At the r2SCAN level, Hg substituting for Sc (6-fold site) in ScGaO3 in Cm (1 in 6) shows a lattice constant a of 11.92 Å, a cell parameter along the b axis of 3.120 Å, a length of lattice vector c of 6.506 Å, a ⟨d_NN⟩ (dopant site, 6-fold coordination) of 2.319 Å and a ΔV/V (per-atom volumes) of 2.654 %.
At the PBE level, Sc substituting for Sr in rock-salt SrS in Fm-3m (1 in 16) shows a lattice constant a of 6.003 Å, a ⟨d_NN⟩ (dopant site, 6-fold coordination) of 2.783 Å and a ΔV/V (per-atom volumes) of -2.795 %.
At the PET-OMat-S (machine-learned potential) level, monoclinic ordered CsHgSbSe1.5S1.5 in Cm shows a largest normal-mode wavenumber at the simulation cell's Brillouin-zone center of 274.3 cm⁻¹.
At the r2SCAN+D3(BJ)-ATM level, a neutral Ce vacancy in CeO2 in I41/amd (30-atom cell, Ce-rich) (remark: doubtful: it includes the strain energy of another functional's geometry) shows a formation energy E_f of 18.25 eV.
Measurements on Ga4As3P (alloy, F-43m) find a band gap of 1.72 eV (film, photoluminescence). At the GW (G0W0 from PBEsol) level, Ga4As3P in P-43m shows a calculated VBM–CBM gap of 1.18 eV.
At the PBE level, Au substituting for Ni in CoNiAl2 in P4/mmm (25% Au) shows a lattice constant a of 2.924 Å, a length of lattice vector c of 5.817 Å, a ⟨d_NN⟩ (dopant site, 8-fold coordination) of 2.643 Å and a ΔV/V (per-atom volumes) of 4.523 %.
In the lab, the (110) surface of TiO2 (P42/mnm) shows an ionisation energy of 8 eV ((110) face). At the r2SCAN level, a (110)-oriented surface of rutile titania (9.7 Å film) shows an ionization potential of 7.70 eV.
At the LDA level, a neutral aluminum vacancy defect in monoclinic ordered Ga0.75Al0.25As0.75Sb0.25 in Pm (32-atom cell, from the pure elements) (remark: doubtful: it includes the strain energy of another functional's geometry) shows a formation energy E_f of 3.17 eV.
According to PBEsol, Ag2Cr3Se6Te in P-62m has a N(E) within ~0.4 eV of E_F of 0.542 states/eV per atom, a spin polarization near E_F of 63.62 % and a largest on-site spin moment of 0.635 μB.
At the PBEsol level, monoclinic Pb4Sn3S2Se5 in C2 shows a lattice constant a of 7.317 Å, a cell parameter along the b axis of 29.61 Å and a length of lattice vector c of 4.221 Å.
At the PBE+D3(BJ) level, hexagonal dilithium peroxide shows an electron effective mass of 0.92 m_0.
According to rev-vdW-DF2, a sheet of Sn2SSe in P21/m (1 layer) has a cleavage energy of 0.50 J/m2.